First-principles data

Calculations on Pt$_2$CoRuSi$_8$ in P2/m with PET-OMat-S (machine-learned potential) yield an enthalpy of formation of -0.4 eV atom⁻¹.

Calculations on W$_2$SSe$_2$Te in Cm with r2SCAN+D3(BJ) yield an average volume per atom of 21 Å^3/atom.

Calculations on BaSrZr2O6 in Amm2 (-1.5% biaxial strain in the (100) plane) with MACE-MPA-0 (machine-learned potential) yield an average volume per atom of 15 Å^3/atom.

Calculations on InBSb$_2$ in R3m with optB88-vdW yield a Θ$_D$ (elastic) of 218.1 K.

Calculations on InBN$_2$ in R3 (at p = 5 GPa) with r2SCAN+rVV10 yield a computed energy gap of 0.3 eV.

As measured, AlScO3 (Pnma) has a volume of 9.30 Å³/atom (293 K, diffraction). With BLYP, we obtain for AlScO$_3$ in Cc an average volume per atom of 15 Å^3/atom.

With DFT-LDA, we obtain for a 2D form of Sb$_2$Te$_3$ (under an in-plane biaxial strain of +1.5%) an electron affinity χ of 4.7 eV.

Calculations on NiPdCoFe in Pmmm (under uniaxial strain of -3% in the [010] direction) with r2SCAN meta-GGA yield a mean density of states in a window of roughly ±0.2 eV centred on E$_F$ of 0.458 states/eV per atom, an average electron speed at the Fermi level of 4.636 10⁵ m/s, a spin polarization near E$_F$ of -39.78 % and a maximum local spin moment of 3.118 μ_B.